Calculated properties

We ran HSE06 on Zn4SiGe3O12 [No. 8] (+1% biaxial strain in the (010) plane) and found that its calculated lowest direct bandgap is 4.777 eV, its strain energy per atom is 0.210 meV/atom and its average in-plane stress (σ_xx + σ_yy)/2 (tensile > 0) is 0.700 GPa. We ran r²SCAN on Sr4PBiS [No. 107] and found that its calculated lowest direct bandgap is 0.948 eV. We ran GW (G0W0@r2SCAN) on HgMg4Se2Te3 [No. 160] (-0.8% uniaxial strain along [11-20]) and found that its calculated lowest direct bandgap is 1.794 eV. When KScS2 [No. 194] is calculated with revM06, the calculated lowest direct bandgap is 5.315 eV. When beta-PbO (+3.6% biaxial strain in the (100) plane) is calculated with DD-RSH-CAM, the calculated lowest direct bandgap is 3.659 eV. Experimentally, unstrained PbO (P4/nmm) has a smallest direct gap of 2.84 eV (300 K, optical absorption). We ran HSEsol on Y2Zr2O7 [Fd-3m] (+1.2% uniaxial strain along [001]) and found that its calculated lowest direct bandgap is 4.391 eV. When BaOsGeO6 [No. 149] (+3.6% shear strain between [1-100] and [11-20]) is calculated with r²SCAN, the calculated lowest direct bandgap is 0.281 eV. When LiCuZnHfS4 [No. 16] is calculated with r2SCAN0, the calculated lowest direct bandgap is 3.606 eV. When Si3C4 [C2/m] is calculated with GLLB-SC, the calculated lowest direct bandgap is 2.069 eV. We ran HSE06@PBE on Li2SiO3 [No. 36] and found that its calculated lowest direct bandgap is 7.409 eV. When Ba2LaTaO6 [No. 12] (-0.5% uniaxial strain along [100]) is calculated with HSE06, the calculated lowest direct bandgap is 5.190 eV. When TiSn3S6Se2 [No. 5] (+1.6% biaxial strain in the (100) plane, other dimensions held) is calculated with rev-vdW-DF2, the calculated lowest direct bandgap is 0.244 eV. We ran HSE06+D3(BJ) on C4HN5 [No. 14] (+0.5% uniaxial strain along [100]) and found that its calculated lowest direct bandgap is 5.175 eV. We ran revTPSS on RbLiH2Br2Cl2 [C2] (-1.2% uniaxial strain along [010]) and found that its calculated lowest direct bandgap is 4.918 eV. When stannite Cu2ZnGeSe4 [No. 121] (at 1 GPa) is calculated with HSEsol, the calculated lowest direct bandgap is 0.799 eV. When Cu2ZnGeSe4 (I-4) at ambient pressure is measured, the band gap is 1.38 eV (powder, diffuse reflectance). When Cd6MgZnS6Se2 [No. 42] (+2.4% biaxial strain in the (010) plane) is calculated with HSE06, the calculated lowest direct bandgap is 1.899 eV. We ran r2SCAN0 on Sr2CaBr6 [No. 12] and found that its calculated lowest direct bandgap is 6.510 eV. When Cu4Zr2Te5S [No. 8] (+4.5% biaxial strain in the (001) plane) is calculated with evGW@r2SCAN, the calculated lowest direct bandgap is 0.995 eV. When Ba2Sc2O5 [Pbam] is calculated with RS-DDH, the calculated lowest direct bandgap is 4.904 eV and the median of the energy distribution of optical transitions is 10.41 eV. When GaAsO4 [No. 14] is calculated with TASK, the calculated lowest direct bandgap is 2.519 eV. When Ba2La2O5 [P4/mmm] is calculated with HSE06, the calculated lowest direct bandgap is 3.331 eV. When SnGe4Si7 [P3m1] (+3% biaxial strain in the (0001) plane) is calculated with GFN1-xTB (tight binding), the calculated lowest direct bandgap is 0.163 eV. When Al4PAs3 [No. 38] (on the lattice of Ga4PAs3) is calculated with PBEsol, the calculated lowest direct bandgap is 1.265 eV. We ran HSE06 on Mg2Cd3SSe4 [No. 44] and found that its calculated lowest direct bandgap is 2.387 eV.